First-principles data

Al8W3Mo3 (No. 38) / PET-MAD-S 1.6 (machine-learned potential) (remark: doubtful: the cell and its end members may not have kept one structure) / energy of mixing from W3Al4 and Mo3Al4 in the I4/mmm structure 0.072 meV/atom
Ta3B2 (No. 127) / vdW-DF3-opt1 / density of states within about 0.4 eV of the Fermi level 0.289 states/eV per atom
Rh2BaP2 (No. 139), Ni_Rh, 1 in 10 / DFT-r2SCAN / density of states within about 0.4 eV of the Fermi level 0.642 states/eV per atom
SnPtS2Se2 (Cm), sheet, 2 layers / HSE06+D3 / calculated smallest direct gap 1.771 eV
Y2FeIrGa4 (Amm2), neutral Ir-on-Y antisite (next to 2 Fe, 10 Ga, 3 Ir and 2 Y), 32-atom cell, from the pure elements / MACE-MPA-0 (machine-learned potential) (remark: not the ground state) / defect formation energy 2.8 eV
Al5NiPt2Co2 (No. 38) / DFT-r2SCAN / longitudinal speed of sound in a polycrystal 5.677 km/s / transverse speed of sound in a polycrystal 3.009 km/s / elastic Debye temperature 427.6 K
Al2InPSb2 (No. 156), (11-20)-oriented surface, 10.7 Å film / rev-vdW-DF2 (remark: doubtful: it includes the strain energy of another functional's geometry) / surface energy 0.5 J/m²
hexagonal Pd2Si, Al_Pd (11-fold site), 8.33% Al / DFT-r2SCAN / lattice constant a 6.792 Å / lattice constant c 3.212 Å / mean distance from the doped site to its 11 nearest neighbours 2.716 Å / change in volume per atom 0.252 %
monoclinic As2Se3 (No. 14), Cl_Se (site 1 of 3), 1 in 24 / HSE06+D3(BJ) / substitution energy 0.6 eV
Sc6Ru5Sn (Immm), (001) surface, 20.3 Å film / HSEsol / work function 4.0 eV
Al4NiRh5 (No. 123), (1 1 0)-oriented surface, 4.2 Å film / DFT-HSE06 / calculated band gap 0.0 eV
Ga4Zn3MgBa2 (No. 115), neutral Vac_Zn (5-fold site), 30-atom cell / DFT-r2SCAN / mean outward shift of the defect site's first shell of neighbours 0.073 Å / largest shift of a host atom 0.560 Å
Al2Pt2MgCa (No. 164) / MS-B86bl / density of states within about 0.2 eV of the Fermi level 0.391 states/eV per atom
WMoSe4 (R3m), neutral W-on-Mo antisite, 24-atom cell / HSEsol+SOC / calculated widest gap near the Fermi level 1.312 eV / calculated gap between filled and empty levels 1.312 eV [measured: Mo0.5W0.5Se2 (monolayer, P63/mmc): optical gap 1.63 eV (monolayer, 12 K, photoluminescence)]
Cr5MnRh6 (Cmmm), (010) surface, 11.3 Å film / DFT-PBEsol (remark: not the ground state; doubtful) / density of states within about 0.2 eV of the Fermi level 1.278 states/eV per atom / spin polarisation near the Fermi level 14.04 % / largest spin moment on one atom 2.943 μB
Cu5CoTi6 (No. 35) / MACE-MPA-0 (machine-learned potential) / lowest optical phonon at the zone centre (negative if imaginary) 51.98 cm⁻¹
CuPt2 (No. 62), (0 0 1)-oriented surface, 12.2 Å film / DFT-HSE06 / work function 5.1 eV
Cu4AuGd (No. 216) / PBEsol+U+SOC / density of states within about 0.4 eV of the Fermi level 0.453 states/eV per atom / largest spin moment on one atom 6.871 μB / largest orbital moment on one atom, in size 0.006 μB
Hf7C2N5 (No. 139), Mo_Hf (site 3 of 4), 14.3% Mo / rSCAN / density of states within about 0.4 eV of the Fermi level 0.305 states/eV per atom
RhNi3Se8 (P-3m1), neutral Se vacancy (next to 2 Ni and 1 Rh), 36-atom cell / rVV10 / density of states within about 0.4 eV of the Fermi level 0.484 states/eV per atom
MgSb2F8 (No. 12) / PBEsol+D3(BJ) / calculated band gap 4.7 eV
CuRuYLa, (110)-oriented slab, about 7 Å thick, with Ni for the outermost Cu / DFT-PBEsol / mean distance to the nearest neighbour 2.831 Å / height between the outermost atoms 5.210 Å / distance from a replaced site to the nearest atom of the rest of the film 2.704 Å
PtNiLa2O6 (No. 12), Cu_Ni, 1 in 4 / DFT-r2SCAN (remark: not the ground state) / lattice constant a 9.749 Å / lattice constant b 5.489 Å / lattice constant c 5.647 Å / mean distance from the doped site to its 6 nearest neighbours 2.049 Å / change in volume per atom 0.321 %
MoNb2 (No. 139) / DFT (LDA) / density of states within about 0.2 eV of the Fermi level 0.906 states/eV per atom / mean Fermi velocity 5.295 10⁵ m/s